Simulation summary

1. TaIr3Ge4 (space group Pm), without spin polarization: r2SCAN meta-GGA ΔE_f -0.27 eV atom⁻¹
2. Tl7Fe2F11 (space group Pm): DFT (PBEsol) ΔE_f -1.72 eV atom⁻¹
3. RbRhHg3 (space group P63/mmc): r2SCAN+rVV10 ΔE_f -0.11 eV atom⁻¹
4. TaMn2B4 (space group Immm): r2SCAN meta-GGA ΔE_f -0.60 eV atom⁻¹
5. Ti4VS5 (space group P-6m2): r2SCAN meta-GGA ΔE_f -1.52 eV atom⁻¹
6. Rb2KP (space group P63/mmc): LAK ΔE_f -0.32 eV atom⁻¹
7. TlCuZrSe3 (space group Cmcm): DFT (PBE) ΔE_f -0.88 eV atom⁻¹
8. CsPd3Bi5 (space group P6/mmm): r2SCAN meta-GGA ΔE_f -0.30 eV atom⁻¹
9. lithium carbonate (Li2CO3) (space group C2221): PBE0 ΔE_f -1.97 eV atom⁻¹ [experiment: Li2CO3 (C2/c): formation enthalpy -1200 kJ/mol, or -2.1 eV/atom (thermochemical compilation)]
10. PdSe2Cl6 (space group P-1): r2SCAN+rVV10 ΔE_f -0.53 eV atom⁻¹
11. Li3SiBO5 (space group P1): r2SCAN meta-GGA ΔE_f -2.60 eV atom⁻¹
12. VClF2 (space group Ima2): r2SCAN+U ΔE_f -2.47 eV atom⁻¹
13. Sr2CoO3 (space group C2/m): r2SCAN+U ΔE_f -2.44 eV atom⁻¹
14. cesium iodide (CsI) (space group Cmcm): HSE06 hybrid DFT ΔE_f -1.67 eV atom⁻¹ [experiment: CsI (Pm-3m): formation enthalpy -346.6 kJ/mol (298.15 K, evaluated thermochemical data)]
15. AgBi3Te3S2 (space group R3m): DFT (PBE) ΔE_f -0.24 eV atom⁻¹
16. KCuMn3S4 (space group Ima2): DFT (PBE) ΔE_f -0.74 eV atom⁻¹
17. NaRh2OsO6 (space group C2/m): r2SCAN meta-GGA ΔE_f -1.10 eV atom⁻¹
18. LiCoF4 (space group P21/c): r2SCAN meta-GGA ΔE_f -2.53 eV atom⁻¹
19. WO3 (space group Ibam): r2SCAN+rVV10 ΔE_f -2.32 eV atom⁻¹ [experiment: WO3 (P21/c): formation enthalpy -201.45 kcal/mol (298 K, yellow form)]
20. LiMnTe2 (space group I41/amd): r2SCAN meta-GGA ΔE_f -0.70 eV atom⁻¹
21. MnTiCl4 (space group Imma): r2SCAN+U ΔE_f -1.75 eV atom⁻¹
22. KMg2PS (space group I4mm): r2SCAN meta-GGA ΔE_f -1.14 eV atom⁻¹
23. Sr2FeSnO5 (space group Ima2): r2SCAN+U ΔE_f -2.40 eV atom⁻¹
24. Rb2PbPdF6 (space group Fm-3m): r2SCAN meta-GGA ΔE_f -2.38 eV atom⁻¹